As measured, CuAlTe2 (I-42d) has a band gap of 2.06 eV. HSE06 predicts that chalcopyrite CuAlTe₂ (on the r2SCAN+rVV10 structure) has a computed direct band gap of 2.27 eV. As measured, Zn3In2S6 (P3m1) has a band gap of 2.8 eV (optical absorption). an optimally tuned hybrid with spin-orbit coupling gives trigonal Zn₃In₂S₆ (No. 156) (on the r2SCAN+rVV10 structure) a computed direct band gap of 1.08 eV. As measured, RbI (Fm-3m) has a band gap of 6.1 eV (rocksalt). HSEsol gives rock-salt RbI (Fm-3m) a computed direct band gap of 4.79 eV. HSE06+D3 gives rhombohedral CsGeCl3 (R3m) a computed direct band gap of 2.47 eV. CAM-B3LYP predicts that Ruddlesden-Popper Ba₂ZrS₄ (on the r2SCAN+rVV10 structure) has a computed direct band gap of 4.17 eV. G0W0 from r²SCAN, plus r²SCAN's shift by spin-orbit coupling gives orthorhombic Bi₂ZnB₂O₇ (No. 32) (on the r2SCAN structure) a computed direct band gap of 4.26 eV. Experiment gives Cs2CdGe3S8 (P212121) a band gap of 3.38 eV (orthorhombic). BEEF-vdW predicts that Cs2CdGe3S8 (P212121) has a computed direct band gap of 2.32 eV. r2SCAN predicts that hexagonal Li₃N (No. 191) has a computed direct band gap of 1.66 eV. HSE06 predicts that rhombohedral SnP₂S₆ (No. 146) has a computed direct band gap of 2.52 eV. In experiments on SbSI (Pnma), the smallest direct gap is 1.88 eV (paraelectric, along c, 298 K, E parallel to c, absorption edge). PBE0 gives paraelectric SbSI (Pnma) a computed direct band gap of 3.16 eV. G0W0 from HSE06 predicts that triclinic Na₂Be₄(B₂O₅)(BO₃)₂ (No. 1) (on the r2SCAN structure) has a computed direct band gap of 9.02 eV. vdW-DF-cx predicts that Li2ZnGe (F-43m) has a computed direct band gap of 0.45 eV. Measurements on ReSi1.75 (alloy, triclinic, P1) find a smallest direct gap of 0.36 eV (298 K, optical measurements). HSE06 with spin-orbit coupling gives monoclinic Re₄Si₇ (No. 8) (on the r2SCAN structure) a computed direct band gap of 0.36 eV. Experiment gives LiZnN (F-43m) a band gap of 1.98 eV (photoacoustic spectroscopy). an optimally tuned hybrid with spin-orbit coupling gives half-Heusler LiZnN (on the r2SCAN structure) a computed direct band gap of 1.97 eV. rev-vdW-DF2 predicts that GdVO4 (I41/amd) has a computed direct band gap of 2.93 eV. Experiment gives RbBr (Fm-3m) a band gap of 7.2 eV. PBE0 gives rock salt RbBr a computed direct band gap of 6.11 eV.